Computed values

compound; space group; case; method; remark; result; experiment
hexagonal sodium antimonide; P6₃/mmc; -; HSE06@PBE; -; computed smallest direct gap 1.055 eV; band gap = 1.1 eV (α)
ordered Ta₀.₂₅Nb₀.₇₅Co₂; P3m1; NSP calculation; PBEsol; -; volume 12 Å³ per atom; -
copper(I) iodide (CuI); P3m1; biaxially strained by +2% in the (0001) plane; HSE03; -; computed band gap 2.8 eV; unstrained CuI (sphalerite, F-43m): band gap = 2.95 eV (298 K, direct)
ordered Cd₀.₇₅Zn₀.₂₅Se; Cm; -; revPBE+D3(BJ); -; mean electron effective mass 0.07 electron masses; -
Zr2SSe2Te; -; sheet; PBE; -; computed band gap 0.0 eV; -
TaSi; Cmmm; -; PBE; -; lowest optical phonon at the zone centre (negative if imaginary) -74.14 cm⁻¹; -
AgRu₃Si₂; P6/mmm; -; SCAN; doubtful; density of states within about 0.2 eV of the Fermi level 0.678 states/eV per atom; -
MgSn₅O₆; P4mm; biaxially strained by -1.2% in the (001) plane; MACE-MPA-0+D3(BJ) (machine-learned potential); -; "energy relative to the unstrained cell 2.428 meV/atom; mean in-plane stress, positive in tension -1.847 GPa"; -
VTe2; Pa-3; -; r2SCAN; -; largest spin moment on one atom 2.562 μB; -
ordered Ga₀.₅Al₀.₅P; P4̄m2; biaxially strained by -1% in the (001) plane; PBE; -; strain normal to the (001) plane 0.910 %; -
ordered Mg₀.₅Zn₀.₅O; P4̄m2; -; HSE06@PBE; -; computed band gap 3.6 eV; Mg0.5Zn0.5O (alloy): band gap = 4.5 eV (film)
Chevrel-phase BaMo₆S₈; -; biaxially strained by -1.5% in the (0001) plane; MACE-MPA-0 (machine-learned potential); -; volume 20 Å³ per atom; unstrained BaMo6S8 (R-3): volume = 19.54 Å³/atom (177 K, diffraction)
beta-silicon nitride; -; +2.4% [11̄00] uniaxial strain; r2SCAN; -; volume 11 Å³ per atom; unstrained Si3N4 (P63/m): volume = 10.42 Å³/atom (diffraction)
Ca4SiIBr3; P-43m; -; PET-OMat-S (machine-learned potential); -; formation energy -1.2 eV per atom; -
Pb₂CuIn; P4/mmm; -; TPSS; doubtful: it includes the strain energy of another functional's geometry; formation energy 0.3 eV per atom; -
Mg₄SnSiO₈; P3m1; -; PBEsol; -; "elastic constant C33 304.3 GPa; elastic constant C44 38.87 GPa; Poisson's ratio (Hill average) 0.336; longitudinal speed of sound in a polycrystal 6.442 km/s; transverse speed of sound in a polycrystal 3.204 km/s; elastic Debye temperature 477.3 K"; -
ZrSn₂S₆; -; ultrathin sheet, under an in-plane biaxial strain of -1%; PET-MAD-S 1.6+D3(BJ) (machine-learned potential); -; "energy relative to the unstrained cell 2.242 meV/atom; mean in-plane stress, positive in tension -0.937 N/m"; -
D019 Mg₃Sn; -; -; PBEsol; -; volume 22 Å³ per atom; -
Sr₄Sb₂O; I4/mmm; lattice parameters set to Sr₄As₂O values; r²SCANh; -; computed smallest direct gap 1.795 eV; -
aluminum chloride (AlCl₃); -; ultrathin sheet; PBEsol; without LO-TO splitting; highest zone-center phonon frequency 499 cm⁻¹; -
In₂Ga₂SSe₃; P3m1; biaxially strained by +2% in the (0001) plane; PET-MAD-S 1.6+D3(BJ) (machine-learned potential); -; lowest optical phonon at the zone centre (negative if imaginary) 20.47 cm⁻¹; -
ordered Al₀.₇₅Ga₀.₂₅P; Cm; +3.6% [010] uniaxial strain; GFN1-xTB (tight binding); -; volume 22 Å³ per atom; -
Zr₂TaMoC₄; C2/m; biaxially strained by -1.5% in the (100) plane; r2SCAN; -; volume 12 Å³ per atom; -
Li3Ag3Cl5Br; P3m1; -; SevenNet-l3i5 (machine-learned potential); without LO-TO splitting; highest zone-center phonon frequency 352 cm⁻¹; -
Pb₄Al₂TaNbO₁₂; I4/mmm; -; MACE-MPA-0 (machine-learned potential); -; "shear modulus (Hill average) 93.64 GPa; Young's modulus (Hill average) 236.8 GPa; elastic constant C11 300.0 GPa; elastic constant C12 104.0 GPa; elastic constant C13 114.4 GPa; elastic constant C33 247.9 GPa"; -
beta-manganese dioxide; P4₂/mnm; +1.5% [110] uniaxial strain; PBEsol; -; "lattice constant a 4.411 Å; lattice constant c 2.817 Å; density 5.269 g/cm³; mean distance to the nearest neighbour 1.868 Å; shortest distance from O to its first shell of neighbours 1.863 Å; longest distance from O to its first shell of neighbours 1.905 Å"; "unstrained MnO2 (pyrolusite (β, rutile type), P42/mnm): a = 4.39, c = 2.87 Å; unstrained MnO2 (pyrolusite, P42/mnm): density = 5.233 g/cm³ (298 K, X-ray cell volume)"
SiGe; P3m1; -; PW91; -; volume 22 Å³ per atom; -
ZrSn2S3Se3; -; sheet; PBE; -; mean electron effective mass 0.40 electron masses; -
IrPt2NiSi4; Pm; +1.5% biaxial strain in the (100) plane, other dimensions held; PBE; -; computed band gap 0.0 eV; -
Ti₂VCu₃; P3m1; at a pressure of 6 GPa; rev-vdW-DF2; -; density of states within about 0.2 eV of the Fermi level 0.832 states/eV per atom; -
27R-silicon carbide; -; -; PBEsol; -; hole mass (harmonic mean over directions) 0.623 m_e; SiC (4H, P63mc): hole mass = 1 m_e (density-of-states)
WMo3S5Se3; Pm; +3% uniaxial strain along [010], other dimensions held; PBE+D3(BJ); -; "energy relative to the unstrained cell 10.21 meV/atom; uniaxial stress, positive in tension 5.746 GPa"; -